Calculated properties

Task: estimate the vdW-DF3-opt2 result for a film, in (0001) orientation, of V₂Ru (thickness ≈ 13 Å, indexed as {111} in the underlying cubic cell, Nb substituted for the outermost V).
Answer: computed band gap 0.00 eV

Q: What does DFT-r2SCAN give for Y₄Cu₃Zn (space group #123)?
A: The lattice constant a is 3.488 Å, the lattice constant c is 13.95 Å, the density is 5.985 g/cm³, the mean distance to the nearest neighbour is 3.007 Å and the mean distance from Cu to its 8 nearest neighbours is 3.006 Å.

Q: What does DFT-PBEsol give for the neutral gallium vacancy (VGa) (site 2 of 2) in CdGa₄O₇ (space group #15) (24-site supercell)?
A: The computed gap between filled and empty levels is 0.083 eV.

Q: What does DFT-PBEsol give for the (010) Li₂CaI₄ surface (space group #12) (11.4 Å thick film)?
A: The computed smallest direct gap is 3.175 eV.

Task: estimate the DFT-PBEsol result for Li2CaAg2P2 (space group R-3m).
Answer: density of states within about 0.2 eV of the Fermi level 0.130 states/eV per atom, shear modulus (Hill average) 35.90 GPa, Young's modulus (Hill average) 90.30 GPa, elastic constant C11 145.7 GPa, elastic constant C12 60.47 GPa and elastic constant C13 20.26 GPa

Task: estimate the SCAN result for L10 CoPt (space group P4/mmm).
Answer: net moment 1.21 μB per atom
When CoPt (P4/mmm) is measured, the net moment is 1.2 μB/atom.

Q: What does GAM give for Sn substituting for Al in ZnAl2Se4 (space group I-42m) (1 in 10)?
A: The computed widest gap near the Fermi level is 0.868 eV and the computed gap between filled and empty levels is 0.065 eV.
In the lab, undoped ZnAl2Se4 (I-4) shows a band gap of 3.68 eV (single crystal, 10 K, direct, from A exciton series limit, E||c, excitonic reflection spectra).

Task: estimate the DFT (LDA) result for a sheet of MnS2 (space group R-3m) (4 layers).
Answer: cleavage energy 0.12 J/m²